At the MEAM (force field) level, Mn2FeCo4Ni5 (Pmm2, No. 25) (biaxially strained by +3% in the (001) plane, cell otherwise fixed) shows a strain energy per atom of 23.98 meV/atom and an average in-plane stress (tensile positive) of 10.57 GPa.
At the PET-MAD-S 1.6 (machine-learned potential) level, V8CrMo3 (C2/m, No. 12) (under biaxial strain of +1% in the (100) plane) shows an average volume per atom of 14.0 Å^3/atom.
According to DFT-PBEsol, Y2PdMn3Ga4 (P-4m2) has a ΔHf of -0.31 eV per atom.
According to PET-OMat-S (machine-learned potential), CoNi2Sn3 (P-3m1, No. 164) (in the CoNi2Al3 lattice) has a bulk modulus of 456 GPa.
According to AM05, Sr2Se3 (P-1) has an average volume per atom of 29.6 Å^3/atom.
According to DFT-PBEsol, Hg2CuTi-type Ti2FeGa has a ΔHf of -0.27 eV per atom.
At the DFT-PBEsol level, Ca5Au2 (C2/c, No. 15) shows a unit cell dimension a of 16.56 Å, a b of 6.785 Å, a lattice parameter c of 7.703 Å, a crystal density of 4.602 g/cm3, an average nearest-neighbor distance of 2.990 Å and an angle β between the conventional lattice vectors a and c of 97.74 °. In the lab, it shows a = 16.857, b = 6.809, c = 7.746 Å (diffraction, on the paper's own axes).
At the DFT-HSE06 level, ordered MgHf0.5Ti0.5N2 (P1, No. 1) shows a crystal density of 6.588 g/cm3, a unit cell dimension a of 6.177 Å, a b of 6.187 Å and a lattice parameter c of 6.904 Å.
According to PET-MAD-S 1.6 (machine-learned potential), PtAu4Zn4 (I4/mmm, No. 139) has a C11 of 106.0 GPa, a C12 of 140.7 GPa, a C13 of 114.8 GPa, a C33 of 146.2 GPa and a C44 of 44.18 GPa.
At the DFT (LDA) level, Sn2Ge5Se7 (R-3m, No. 166) shows a calculated electronic band gap of 0.00 eV.
According to LDA+U, La2NiAlO6 (R-3, No. 148) (spin polarization neglected) has a density of states within about 0.4 eV of the Fermi energy of 0.341 states/eV per atom.
At the DFT-HSE06 level, ordered Zn0.875Hg0.125Se0.875Te0.125 (P3m1, No. 156) (+2% [0001] uniaxial strain, lateral dimensions fixed) shows a calculated lowest direct band-gap energy E_dir of 0.949 eV, a strain energy per atom of 3.135 meV/atom and a uniaxial stress (+ tensile, − compressive) of 2.206 GPa.
At the r²SCAN+rVV10 level, CuAlOSe (P4/nmm) (at 2 GPa) shows a unit cell dimension a of 3.494 Å, a lattice parameter c of 8.646 Å, a crystal density of 5.835 g/cm3, an average nearest-neighbor distance of 2.199 Å, a shortest Al–neighbor distance in the first coordination shell of 1.923 Å and a longest Al bond length in the first coordination shell of 1.923 Å.
At the HSE06@PBE level, Cd4SnSiO8 (P2/m) shows a calculated electronic band gap of 2.17 eV.
According to r²SCAN+SOC, HfRh4In2Si (P4/mmm, No. 123) (remark: doubtful: it includes the strain energy of another functional's geometry) has a ΔHf of -0.65 eV per atom.
According to MACE-MPA-0 (machine-learned potential), Cd2SnSe3 (P-3m1, No. 164) has a polycrystalline shear modulus in the Voigt-Reuss-Hill approximation of 20.92 GPa, a Young's modulus (Voigt–Reuss–Hill average) of 55.48 GPa, a C11 of 78.96 GPa, a C12 of 39.19 GPa, a C13 of 40.81 GPa and a C33 of 78.08 GPa.
At the SevenNet-0 (machine-learned potential) level, Nb5CrN6 (C2/m, No. 12) (remark: not the ground state) shows a ΔHf of -0.83 eV per atom.
At the DFT-r2SCAN level, GeSe (P63/mmc) (+2.4% biaxial strain in the (10-10) plane) shows an average volume per atom of 23.1 Å^3/atom. When unstrained GeSe (Pnma) is measured, the volume is 22.57 Å³/atom (diffraction).
At the DFT-PBEsol level, Sc5PdZn4 (P4/mmm, No. 123) shows a density of states within about 0.2 eV of the Fermi energy of 0.880 states/eV per atom.
According to Stillinger-Weber (force field), ordered CdSe0.125S0.375Te0.5 (Pm, No. 6) (under 2 GPa) has an average volume per atom of 28.4 Å^3/atom.
At the TASK level, NaAg2AlF6 (Fm-3m, No. 225) (under 4.5 GPa) shows an electron effective mass of 0.55 mₑ.
At the BEEF-vdW level, Cu3Pd3In2SnSb (Pm, No. 6) (under biaxial strain of +0.5% in the (001) plane) shows a calculated electronic band gap of 0.00 eV.
According to SCAN+rVV10, TiZr2SSe5 (P3m1, No. 156) (remark: doubtful: it includes the strain energy of another functional's geometry) has a ΔHf of -1.48 eV per atom.
According to DFT-HSE06, EuHg (Pm-3m, No. 221) has a calculated electronic band gap of 0.00 eV.
At the revTPSS level, NaAgBaFeV2O8 (P3m1, No. 156) shows a calculated electronic band gap of 1.07 eV.
According to PET-OMat-S (machine-learned potential), NaCuCoTeSe (P3m1, No. 156) has a lowest zone-center optical phonon frequency (negative if imaginary) of 21.12 cm-1.
At the r²SCAN+D3(BJ) level, C4H5IN2O (P-1, No. 2) (under 4 GPa) (remark: doubtful) shows an electron effective mass of 1.67 mₑ.
At the r²SCAN+D3(BJ) level, ordered Sr0.5Ca0.5Bi2O4 (Cm, No. 8) shows an optical transition energy (median) of 6.613 eV.
At the rev-vdW-DF2 level, h-BN (P63/mmc, No. 194) shows a calculated lowest direct band-gap energy E_dir of 3.525 eV. In the lab, BN (hexagonal layered, P63/mmc) shows a smallest direct gap of 6.36 eV (film, 300 K, photocurrent excitation spectroscopy).
At the DFT (LDA) level, CsIBr6 (C2/m, No. 12) (remark: doubtful: it includes the strain energy of another functional's geometry) shows a total energy with respect to the P-1 structure of 52.55 meV/atom.
At the MS1 level, C18H4I4N4S4 (P-1, No. 2) (under 2 GPa) shows a direction-averaged hole mass mh (harmonic mean) of 2.205 mₑ.
At the DFT-r2SCAN level, Rb2PbCd2Se4 (C2/m) (at 2 GPa) shows an optical transition energy (median) of 4.907 eV.